First-principles data

We ran r2SCAN+D3(BJ)-ATM on tetragonal AlGe2Pd7 [I4/mmm] and found that its calculated band gap is 0.00 eV.
When D019 Ir3W(10-11) [P63/mmc] (12.9 Å thick) is calculated with HSE06, the calculated band gap is 0.00 eV.
Experiment gives BrNZn2 (Pna21) a band gap of 3.28 eV. When orthorhombic BrNZn2 [Pna21] is calculated with HISS+SOC, the calculated band gap is 3.99 eV.
We ran HISS on the (11-20) surface of SrLaPt2P2 [P-3m1] (4.1 Å film) and found that its calculated band gap is 0.00 eV.
When KRhSe2 [R3m] is calculated with HSE06, the calculated band gap is 1.78 eV.
When rhombohedral PTeY2(11-20) [R-3m] (6.1 Å thick) is calculated with HSE06, the calculated band gap is 0.00 eV.
We ran r2SCAN on tetragonal AgAlSe4Zn2(100) [I-42m] (11.5 Å thick) and found that its calculated band gap is 1.48 eV.
When monoclinic yttrium disulfide(010) [C2/m] (4.3 Å thick) is calculated with HSE06, the calculated band gap is 3.06 eV.
We ran BEEF-vdW on PbCdOCl2 [P21/c] and found that its calculated band gap is 3.51 eV.
When monoclinic HfS2SeTe3Zr2 [Cm] is calculated with rVV10, the calculated band gap is 0.00 eV.
We ran HISS on the (010) surface of Li2TlCl3 [Immm] (7.7 Å film) and found that its calculated band gap is 4.65 eV.
Measurements on bulk NOTa (P21/c) find a band gap of 2.5 eV (approximate value). We ran HSE06 on anatase-type NOTa(100) (7.8 Å thick) and found that its calculated band gap is 3.11 eV.
When a slab model of the (110) surface of Cu2Hf3Rh (thickness ≈ 9 Å, indexed as {110} in the underlying cubic cell) is calculated with HSE06, the calculated band gap is 0.00 eV.
When monoclinic As3CdIn2PSn [Cm] is calculated with HSE06, the calculated band gap is 0.54 eV.
When tetragonal Fe8Mn [I4/mmm] is calculated with PBEsol+DMFT, the calculated band gap is 0.00 eV.
We ran HISS on hexagonal IrLa6Sn2(10-10) [P-62m] (7.3 Å thick) and found that its calculated band gap is 0.00 eV.
We ran mBEEF on hexagonal CdCu3GaMg [P63mc] and found that its calculated band gap is 0.00 eV.
When tetragonal Al4Fe3 [I4/mmm] is calculated with HSE06, the calculated band gap is 0.00 eV.
When hexagonal Bi2MgZr6(10-10) [P-62m] (6.7 Å thick) is calculated with PBEsol, the calculated band gap is 0.00 eV.
We ran TM on tetragonal AgBaSn6 [P4/mmm] and found that its calculated band gap is 0.00 eV.
When hexagonal La3NiSn [P63/mmc] is calculated with HISS, the calculated band gap is 0.00 eV.
When tetragonal CoSiSr(100) [P4/nmm] (9.7 Å thick) is calculated with HSEsol, the calculated band gap is 0.00 eV.
When MgHf2C [R3m] is calculated with HSE06, the calculated band gap is 0.00 eV.
When the (11-20) surface of SrAuAs [P63/mmc] (6.7 Å film) is calculated with HSE06, the calculated band gap is 0.26 eV.
We ran r2SCAN+D3(BJ)-ATM on monoclinic Nb4Ti(110) [C2/m] (13.0 Å thick) and found that its calculated band gap is 0.00 eV.
As measured, Cd2EuSb2 (P-3m1) has a band gap of 0.52 eV (4 K, infrared transmission edge). When trigonal Cd2EuSb2 [P-3m1] is calculated with PBEsol, the calculated band gap is 0.00 eV.
We ran HSE06 on monoclinic Cl6MgMnRb(100) [C2] (6.5 Å thick) and found that its calculated band gap is 2.16 eV.
We ran optB88-vdW on rhombohedral Ag2LaZn(11-20) [R-3m] (11.4 Å thick) and found that its calculated band gap is 0.00 eV.
Measurements on ScNbO4 (monoclinic wolframite-type, P2/c) find a band gap of 4.8 eV (powder, UV-vis diffuse reflectance). When orthorhombic scandium orthoniobate [Cmcm] is calculated with r2SCANh, the calculated band gap is 4.86 eV.
We ran HSE06 on monoclinic Au2SnSr2 [C2/m] and found that its calculated band gap is 0.00 eV.
When tetragonal VW(101) [P4/nmm] (8.2 Å thick) is calculated with MS-B86bl, the calculated band gap is 0.00 eV.
We ran LDA on tetragonal BaIrRhSn2 [P4/nmm] and found that its calculated band gap is 0.00 eV.